{"compound": "cubic cesium lead chloride", "space_group": "Pm-3m", "system": "(001) in-plane biaxial strain of +1%", "method": "AM05", "calculated direct band gap [eV]": 2.025}
{"compound": "W3MoSe4Te4", "space_group": "Cm", "system": "+1% [100] uniaxial strain", "method": "rev-vdW-DF2", "calculated direct band gap [eV]": 1.016}
{"compound": "CBr3F (tribromofluoromethane)", "space_group": "Pnma", "system": "at a pressure of 6 GPa", "method": "GLLB-SC", "calculated direct band gap [eV]": 5.101}
{"compound": "C6H7ClO3", "space_group": "P1", "method": "HSE06+D3", "calculated direct band gap [eV]": 6.735}
{"compound": "C9H7N3", "space_group": "P-1", "method": "DD-PBE0", "calculated direct band gap [eV]": 4.101}
{"compound": "AuCl3 (gold(III) chloride)", "space_group": "P21/c", "system": "(001) in-plane biaxial strain of +2%", "method": "HSE06@PBE", "calculated direct band gap [eV]": 2.593}
{"compound": "KMgBiI6 (potassium magnesium bismuth iodide)", "space_group": "P312", "method": "ωB97X", "calculated direct band gap [eV]": 7.644}
{"compound": "COSe", "space_group": "R3m", "system": "at the lattice parameters of COS", "method": "LC-ωPBE", "calculated direct band gap [eV]": 10.56}
{"compound": "PbSr4O5 (lead strontium oxide)", "space_group": "C2/m", "method": "HSE06", "calculated direct band gap [eV]": 3.935}
{"compound": "C26H8Br2F14N2O4", "space_group": "P-1", "method": "HSE06+D3(BJ)", "calculated direct band gap [eV]": 2.531, "Hill-averaged shear modulus GH [GPa]": 2.68, "Hill Young's modulus EH [GPa]": 7.30, "ν_VRH": 0.361}
{"compound": "Cd2InTaO6 (cadmium indium tantalum oxide)", "space_group": "R3", "system": "at the lattice parameters of Mn2InTaO6", "method": "LDA", "calculated direct band gap [eV]": 2.399}
{"compound": "BaSrAg2Te2F2", "space_group": "P4mm", "method": "CAM-B3LYP", "calculated direct band gap [eV]": 4.846}
{"compound": "Sr2ZnO3 (strontium zinc oxide)", "space_group": "P-3m1", "system": "at the lattice parameters of Ca2ZnO3", "method": "AM05", "calculated direct band gap [eV]": 3.424}
{"compound": "Cs2HgSe2 (cesium mercury selenide)", "space_group": "C2/m", "system": "(001) in-plane biaxial strain of -1.2%", "experiment": "unstrained Cs2HgSe2 (Pbam): optical gap = 2.9 eV (powder, diffuse reflectance onset)", "method": "HSEsol", "calculated direct band gap [eV]": 2.600}
{"compound": "Be2F3I", "space_group": "Cm", "method": "HSE06+D3", "calculated direct band gap [eV]": 6.111}
{"compound": "Al4B3As7", "space_group": "Imm2", "method": "HSE06", "calculated direct band gap [eV]": 1.496}
{"compound": "LiNbRuGe (lithium niobium ruthenium germanide)", "space_group": "F-43m", "method": "HSE06", "calculated direct band gap [eV]": 1.967, "direction-averaged hole mass mh (harmonic mean) [m0]": 0.525}
{"compound": "Ba4AgAuO6", "space_group": "Cmcm", "system": "at 15 GPa", "method": "HSE06", "calculated direct band gap [eV]": 2.895}
{"compound": "CsCl3", "space_group": "R-3m", "method": "DD-r2SCANH", "calculated direct band gap [eV]": 6.768}
{"compound": "C10H4N2S2", "space_group": "P-1", "system": "(010) in-plane biaxial strain of +0.5%", "method": "DD-r2SCANH", "calculated direct band gap [eV]": 4.059}
{"compound": "HP3-silicon disulfide", "method": "HSE06", "calculated direct band gap [eV]": 4.413}
{"compound": "AlSr2NbO6", "space_group": "P4/mmm", "method": "HSE06@PBE", "calculated direct band gap [eV]": 3.084}
{"compound": "Zr2Pt2GaBi intermetallic", "space_group": "I-42d", "system": "+2% equibiaxial strain in (110), other strain components zero", "method": "PBEsol", "calculated direct band gap [eV]": 0.818}
{"compound": "Sr2SnMg2Se5 (strontium tin magnesium selenide)", "space_group": "I4mm", "method": "r2SCAN+rVV10", "calculated direct band gap [eV]": 0.869}